| Compound | Symmetry | Theory | Remark | Longitudinal speed of sound in a polycrystal [km/s] | Transverse speed of sound in a polycrystal [km/s] | Elastic Debye temperature [K] | measured |
|---|---|---|---|---|---|---|---|
| monoclinic Cd2MgBeS2Se2 | Pm, no. 6 | DFT-PBEsol | - | 4.458 | 2.177 | 256.8 | - |
| HgIn2Te2Se2 | P2 | DFT-PBEsol | - | 2.821 | 1.525 | 160.3 | - |
| cubic Hf3TaC | Pm-3m, no. 221 | SevenNet-l3i5 (machine-learned potential) | - | 3.802 | 1.814 | 229.5 | - |
| tetragonal Zr8Fe3Ni | P422, no. 89 | DFT-PBEsol | - | 4.807 | 2.077 | 266.6 | - |
| rhombohedral V2AlC | R3m, no. 160 | DFT-PBEsol | - | 8.547 | 5.256 | 760.6 | V2AlC (P63/mmc): longitudinal speed of sound = 7.989 km/s (polycrystal, ultrasonic speeds of sound), transverse speed of sound = 4.913 km/s (polycrystal, ultrasonic speeds of sound), Debye temperature = 696 K (polycrystal, from elastic constants, ultrasonic speeds of sound) |
| cubic CuPF6 | Fm-3m, no. 225 | PET-MAD-S 1.6 (machine-learned potential) | - | 3.784 | 1.117 | 157.2 | - |
| cubic RhAuCu4 | F-43m, no. 216 | PET-MAD-S 1.6 (machine-learned potential) | - | 4.369 | 2.180 | 311.2 | - |
| La3In2 | Immm | DFT-PBEsol | - | 3.282 | 1.751 | 186.4 | - |
| Sr2Br3Cl | P-4m2 | DFT (LDA) | - | 3.630 | 1.726 | 186.3 | - |
| cubic Be4SO7 | F-43m, no. 216 | PET-OMat-S+D3(BJ) (machine-learned potential) | - | 11.02 | 6.704 | 1107 | - |
| BaSr2Zn | I4/mmm | DFT-HSE06 | - | 2.862 | 1.735 | 160.1 | - |
| orthorhombic Fe5Ir | Cmmm, no. 65 | DFT-PBEsol | - | 5.486 | 2.941 | 430.0 | - |
| orthorhombic Y2Co2In | Immm, no. 71 | DFT-PBEsol | - | 4.569 | 2.308 | 288.2 | - |
| cubic NiAlP | F-43m, no. 216 | MACE-MPA-0 (machine-learned potential) | - | 5.991 | 2.353 | 331.4 | - |
| VPd3Se4 | P-43m | PET-OMat-S (machine-learned potential) | - | 2.882 | 1.351 | 153.2 | - |
| In3GaTeSeS2 | Pm | DFT-PBEsol | doubtful: it relaxed to a cell whose proportions differ from the given one's by over 8% | 3.298 | 1.914 | 216.6 | - |
| YPdAs | F-43m | PET-OMAD-S+D3(BJ) (machine-learned potential) | - | 4.949 | 2.506 | 307.7 | - |
| tetragonal Hf5NbAu2 | P-4m2, no. 115 | DFT-PBEsol | - | 4.115 | 2.267 | 281.0 | - |
| BaSrTe2 | R3m | DFT-PBEsol | - | 3.329 | 1.855 | 181.4 | - |
| tetragonal Ti3Nb3W2Al4 | I4/mmm, no. 139 | DFT-HSE06 | - | 5.577 | 2.643 | 349.1 | - |
| cubic CoMnCr4Se8 | F-43m, no. 216 | MACE-MPA-0 (machine-learned potential) | not the ground state | 4.188 | 2.049 | 248.8 | - |
| cubic LiHfPtGa | F-43m, no. 216 | PET-OMAD-S (machine-learned potential) | - | 4.201 | 2.158 | 290.1 | - |
| half-Heusler HfIrAs | F-43m, no. 216 | PET-OMat-S (machine-learned potential) | - | 4.399 | 2.100 | 262.4 | - |
| Ca3Zn3Bi2SbH3 | R3 | DFT-PBEsol | - | 3.780 | 2.196 | 268.9 | - |